Q: What does r2SCAN meta-GGA give for skutterudite iridium triantimonide (-2.4% strain along [111], no Poisson relaxation)?
A: The calculated band gap is 0.4 eV.

Task: estimate the r2SCAN meta-GGA result for ordered KCd0.5Zn0.5Sb (P-6m2) (remark: doubtful: the gap is so narrow that the bands may be inverted).
Answer: hole mass (harmonic mean over directions) 0.112 m_e

As measured, GeSb4Te7 (amorphous) has an optical gap of 0.5 eV (film, optical transmission).
Q: What does HSEsol give for trigonal GST-147 (remark: doubtful: the step to a band edge, which was taken from another method's bands, may not hold here)?
A: The calculated band gap is 0.3 eV.

Q: What does DFT (PBE) give for Ni2EuGe2 (I4/mmm) (-1.5% [110] uniaxial strain)?
A: The mean transverse strain is 0.526 %.

Q: What does HSE06 hybrid DFT give for TiMg2GeO6 (R3)?
A: The calculated smallest direct gap is 4.872 eV.

Task: estimate the DFT (PBEsol) result for ordered CdS0.25Se0.5Te0.25 (P3m1).
Answer: formation energy -0.5 eV per atom

Task: estimate the DFT (PBE) result for cassiterite (tin dioxide) ((001)-plane biaxial strain: -0.8%).
Answer: hole mass (harmonic mean over directions) 1.442 m_e, energy relative to the unstrained cell 1.349 meV/atom and mean in-plane stress, positive in tension -2.169 GPa

Q: What does DFT-LDA give for In2SeS (P-6m2)?
A: The volume is 27 Å³ per atom.

Task: estimate the r2SCAN meta-GGA result for AlNiMnO4 (Imma).
Answer: largest spin moment on one atom 4.110 μB

Q: What does r2SCAN meta-GGA give for Ni3CdCs4F12 (R-3m) (+3.6% equibiaxial strain in (0001), other strain components zero)?
A: The net magnetic moment is 0.3 μB per atom.

Task: estimate the DFT (PBE) result for Al3Cd10V2 (Pnnm).
Answer: largest spin moment on one atom 2.130 μB

Task: estimate the HSE06@PBE result for Ga3P2N (Cmc21) (+2.4% uniaxial strain along [001], other dimensions held).
Answer: calculated band gap 2.3 eV

Task: estimate the DFT (PBEsol) result for Zn2MgO3 (P63mc) (+1.6% [1-100] uniaxial strain).
Answer: energy relative to the unstrained cell 1.087 meV/atom and uniaxial stress, positive in tension 1.949 GPa

Q: What does PET-OMAD-S (machine-learned potential) give for Sn4Ge3Si5 (Cm)?
A: The formation energy is 0.2 eV per atom.

Task: estimate the GFN1-xTB (tight binding) result for ordered NiGe0.25Si0.75 (Amm2) ((001)-plane biaxial strain: +1.5%).
Answer: energy relative to the unstrained cell 2.401 meV/atom and mean in-plane stress, positive in tension 1.432 GPa

Q: What does HSE06@PBE give for K3Cl2Br (P-6m2) (in the Rb3Cl2Br lattice)?
A: The calculated smallest direct gap is 5.101 eV.

Task: estimate the Stillinger-Weber (force field) result for ZnCd5S5Se (P3m1).
Answer: volume 24 Å³ per atom

Task: estimate the r2SCAN meta-GGA result for NbW2Mo (P2/m).
Answer: density of states within about 0.2 eV of the Fermi level 0.390 states/eV per atom and mean Fermi velocity 7.842 10⁵ m/s

Q: What does MACE-MPA-0 (machine-learned potential) give for In2CdMnCl6 (R3) (remark: doubtful: it relaxed to a cell whose proportions differ from the given one's by over 8%)?
A: The elastic constant C11 is 22.24 GPa, the elastic constant C12 is 10.11 GPa, the elastic constant C13 is 6.78 GPa, the elastic constant C33 is 17.36 GPa and the elastic constant C44 is -0.74 GPa.

Q: What does DFT (PBE) give for WTiO5 (Pmn21) ((001)-plane biaxial strain: +1.2%)?
A: The energy relative to the unstrained cell is 2.454 meV/atom and the mean in-plane stress, positive in tension is 2.600 GPa.

Task: estimate the DFT (PBE) result for Ni2CoFe (I-4m2).
Answer: lattice constant a 3.571 Å, lattice constant c 6.951 Å, density 8.699 g/cm³ and mean distance to the nearest neighbour 2.491 Å

Q: What does PET-MAD-S 1.6 (machine-learned potential) give for ordered Ga0.5Al0.5N (P3m1) (-1% [1-100] uniaxial strain)?
A: The volume is 11 Å³ per atom.

Task: estimate the DFT (PBEsol) result for PtSe (P42/mmc).
Answer: lowest optical phonon at the zone centre (negative if imaginary) 90.49 cm⁻¹

Q: What does MACE-MPA-0 (machine-learned potential) give for Ti3Mo3CN5 (P3m1) (remark: without LO-TO splitting)?
A: The highest zone-center phonon frequency is 602 cm⁻¹.

When unstrained La2Co3 (Cmce) is measured, the volume is 19.59 Å³/atom (diffraction).
Q: What does PET-OMat-S (machine-learned potential) give for La2Co3 (Cmce) (+2% biaxial strain in the (001) plane)?
A: The volume is 19 Å³ per atom.

Q: What does SevenNet-l3i5 (machine-learned potential) give for ordered W0.75Mo0.25TiSi2 (Pm) ((010)-plane biaxial strain: +1.6%)?
A: The volume is 15 Å³ per atom.

Task: estimate the EAM (force field) result for L12 PtAu3 (Pm-3m) (-1% uniaxial strain along [111]).
Answer: volume 17 Å³ per atom

Q: What does DFT (PBEsol) give for Ga3P2As (P3m1) (in the In3P2As lattice) (remark: doubtful)?
A: The shear modulus (Hill average) is 31.97 GPa, the Young's modulus (Hill average) is 63.83 GPa, the elastic constant C11 is 64.41 GPa, the elastic constant C12 is 2.09 GPa, the elastic constant C13 is -3.15 GPa and the elastic constant C33 is 70.38 GPa.

Q: What does DFT (PBE) give for AgNd2LiSb4 (P-4m2)?
A: The density is 7.185 g/cm³, the mean distance to the nearest neighbour is 3.013 Å, the lattice constant a is 4.393 Å, the lattice constant c is 10.66 Å and the mean distance from the Sb site to its 8 nearest neighbours is 3.143 Å.

Task: estimate the r2SCAN meta-GGA result for Ga2YLaO6 (I-42m).
Answer: density 6.793 g/cm³, mean distance to the nearest neighbour 2.047 Å, lattice constant a 5.403 Å, lattice constant c 7.758 Å and mean distance from the Y site to its 4 nearest neighbours 2.325 Å

Q: What does DFT (PBEsol) give for ZnPd3 (R-3m) (in the Cu3Zn lattice)?
A: The density of states within about 0.2 eV of the Fermi level is 0.644 states/eV per atom and the mean Fermi velocity is 5.107 10⁵ m/s.

Task: estimate the DFT (PBEsol) result for HfTi2BaO6 (R32) (in the BaSc2HfO6 lattice).
Answer: density of states within about 0.2 eV of the Fermi level 0.365 states/eV per atom, spin polarisation near the Fermi level 55.93 % and largest spin moment on one atom 0.706 μB